Computed values

Ni7RhAl8 in Cmmm (middle pair) was studied in r²SCAN, where its shortest distance between the two Rh atoms equals 4.075 Å.

The As_Sb defect in YGa2Sb in No. 123 (sublattice concentration 1/8) was studied in r²SCAN, where its density of states within about 0.4 eV of the Fermi level equals 0.345 states/eV per atom.

The neutral V_C defect (next to 6 Nb) in Nb3CrAl2C2 in No. 156 (32-atom supercell) was studied in r²SCAN, where its mean outward shift of the defect site's first shell of neighbours equals 0.012 Å and its largest shift of a host atom equals 0.033 Å.

As measured, Mg9Si5 (P63/m) has a = 7.15, c = 12.15 Å (β′). Mg9Si5 in No. 176 was studied in r²SCAN, where its lattice constant a equals 7.142 Å and its lattice constant c equals 12.29 Å.

Within r2SCAN+SOC, Mg2Cd4Y3Ag3 in No. 44 (remark: doubtful: it includes the strain energy of another functional's geometry) is found to have a formation energy of -0.27 eV per atom.

The neutral V_Mo defect in HfMoSi in No. 62 (24-atom supercell, elemental reference states) was studied in r²SCAN, where its formation energy equals 2.55 eV.

Within HSE06, the (1 1 0) face of La5Cu4Zn in No. 123 (film 7.6 angstroms in thickness) is found to have a calculated band gap of 0.00 eV.

Within r²SCAN, the Rh_Hf defect (15-fold site) in Hf5Si3 in No. 193 (sublattice concentration 1/20) is found to have a density of states within about 0.4 eV of the Fermi level of 0.502 states/eV per atom.

Ca substituting for Sr in SrY2O4 in Cmcm (1 in 4) was studied in MACE-MPA-0 (machine-learned potential), where its substitution energy equals -0.08 eV.

Within PBEsol, BaFeNiP2 in No. 44 is found to have a density of states within about 0.4 eV of the Fermi level of 0.671 states/eV per atom and a largest spin moment on one atom of 1.131 μB.

TaVPt4Ni2 in C222 was studied in r²SCAN, where its calculated band gap equals 0.00 eV.

Sr3Pd2As3 in No. 63 was studied in PET-MAD-S 1.6 (machine-learned potential), where its volume equals 24.6 Å³ per atom.

Within SCAN+rVV10, the (10-10) face of Ba2Pt2Al in No. 166 (film 3.8 angstroms in thickness) (remark: doubtful: the cells may differ in a second way, such as a distortion that only some of them made, so their differences needn't come from the stated change) is found to have a work function of 2.43 eV.

A slab cut parallel to the (110) plane of ZrTiCu (around 9 angstroms thick, outermost copper swapped out for silver) was studied in r²SCAN, where its magnetic moment equals 0.37 μB per atom.

Within r2SCAN+rVV10, the neutral V_Sn defect (site 3 of 4) in CdSn7O8 in No. 25 (32-atom supercell) is found to have a density of states within about 0.4 eV of the Fermi level of 0.127 states/eV per atom.

Within PBEsol, Ca3CdZn2N2As2 in Pm (remark: doubtful: the cell and its end members may not have kept one structure) is found to have an energy of mixing from Ca2ZnNAs and Cd2ZnNAs in the P21/m structure of -30.58 meV/atom.

Within PBEsol, a neutral Mo vacancy (next to 7 Ta and 1 W) in Ta5WMo6 in Immm (24-atom cell, from the pure elements) is found to have a formation energy of 3.68 eV.

Within r²SCAN, Sn substituting for In in Hf3InN in Cmcm (1 in 6) is found to have a density of states within about 0.4 eV of the Fermi level of 0.452 states/eV per atom.

The Lu_Y defect (6-fold site) in Y3RuO7 in No. 20 (sublattice concentration 1/12) was studied in r²SCAN (remark: not the ground state), where its lattice constant a equals 7.431 Å, its lattice constant b equals 10.41 Å, its lattice constant c equals 7.342 Å, its mean distance from the doped site to its 6 nearest neighbours equals 2.291 Å and its change in volume per atom equals -0.093 %.

A 2D sheet of CrOCl (chromium(III) oxide chloride) in No. 59 (layer count 2) was studied in LDA+U, where its electron affinity equals 5.44 eV.

The (0 1 0) face of ScZr5Rh6 in No. 65 (film 13.8 angstroms in thickness) was studied in HSEsol, where its calculated band gap equals 0.00 eV.

In the lab, bulk UO3 (P21) shows a band gap of 2.17 eV (experimental value quoted from Idriss). The (10-10) face of α-uranyl oxide in No. 164 (film 16.3 angstroms in thickness) was studied in N12-SX, where its calculated smallest direct gap equals 3.659 eV.

The (1 0 1) face of Rh5Cu in No. 123 (film 10.4 angstroms in thickness) was studied in r²SCAN, where its density of states within about 0.2 eV of the Fermi level equals 1.411 states/eV per atom.

Within r2SCAN+rVV10, a potassium-on-rubidium substitution in MnRb2Se2 in Ibam (1 in 12) (remark: not the ground state) is found to have a net spin moment of the cell of 30 μB and a largest spin moment on one atom of 4.461 μB.